monoclinic Y2CuIn3 (Cm, No. 8) | r²SCAN | computed energy band gap 0.0 eV
orthorhombic K2RuO3(OH)2 (P212121, No. 19) | HSE06 | computed energy band gap 3.0 eV
tetragonal Cs4VS4 (P42/nmc, No. 137) | HSE06 | computed energy band gap 1.9 eV
monoclinic C12H18BaN8O10 (C2, No. 5) | r²SCAN+rVV10 | computed energy band gap 3.2 eV
orthorhombic manganese(II) orthogermanate (Pbam, No. 55) | HSE06 | computed energy band gap 2.4 eV
triclinic (O2)AuF6 (P-1, No. 2) | HSE06 | computed energy band gap 1.7 eV
triclinic C18H20MnN4O6S2 (P-1, No. 2) | HSE06 | computed energy band gap 2.2 eV
monoclinic TeSe2 (C2, No. 5) | HSE06 | computed energy band gap 1.2 eV
tetragonal Sr2Ni4ZnAs3 (P-4m2, No. 115) | r²SCAN | computed energy band gap 0.0 eV
hexagonal zinc thioindate (P-3m1, No. 164) | HSE06 | computed energy band gap 1.0 eV [experiment: ZnIn2S4 (hexagonal, P63mc): band gap = 2.4 eV (powder, UV-vis diffuse reflectance)]
FrZnCmSe3 (Cmcm) | r²SCAN+rVV10 | computed energy band gap 2.5 eV
trigonal CmCuZnP2 (P3m1, No. 156) | HSE06 | computed energy band gap 0.0 eV
alpha′H-calcium orthosilicate | HSE06 | computed energy band gap 6.2 eV
trigonal PaHfMoO6 (P-31c, No. 163) | r²SCAN+U | computed energy band gap 2.6 eV
tetragonal PbCdIn2Cl6 (P4mm, No. 99) | HSE06 | computed energy band gap 3.7 eV
monoclinic Pb4O2SCl2 (C2/m, No. 12) | HSE06 | computed energy band gap 2.3 eV
trigonal Y3NS2 (P-3m1, No. 164) | r²SCAN | computed energy band gap 0.0 eV
rhombohedral Ba2Mg12Al5 (R-3m, No. 166) | r²SCAN | computed energy band gap 0.0 eV
cubic Cr4RuRh (F-43m, No. 216) | r²SCAN | computed energy band gap 0.0 eV
hexagonal Y3Mg3Rh2Ga (P-62m, No. 189) | r²SCAN | computed energy band gap 0.0 eV
Ni5Rh6Cu (Immm) | r²SCAN | computed energy band gap 0.0 eV
tetragonal K2PbCl2F2 (I4/mmm, No. 139) | r²SCAN+rVV10 | computed energy band gap 3.7 eV
orthorhombic ZrIrAl (Amm2, No. 38) | r²SCAN | computed energy band gap 0.0 eV
monoclinic MgRh2Pt8 (C2/m, No. 12) | HSE06 | computed energy band gap 0.0 eV